Computed values

trigonal Ni2PtAl3 [P3m1], +0.5% biaxial strain in the (10-10) plane; rVV10; atomic volume 14 A^3/atom
Ca2Ga2O5 [Ima2], +1.2% uniaxial strain along [010]; r²SCAN; median optical transition energy E_med 9.618 eV; strain energy Es 0.901 meV per atom; uniaxial tensile stress (negative in compression) 2.140 GPa
triclinic C9H6AuClN3PS3 [P-1], at 2 GPa; HSE06+D3; computed energy gap 3.9 eV
HfFe6Ge6 [P6/mmm], -1.6% biaxial strain in the (10-10) plane; SCAN; density of states within about 0.4 eV of the Fermi energy 0.524 states/eV per atom; spin polarization P close to the Fermi level -15.69 %; largest local magnetic moment (spin contribution) 2.241 μB; vs expt.: unstrained HfFe6Ge6 (P6/mmm): ordered moment = 1.9 μB (for Fe, powder neutron diffraction at low temperature)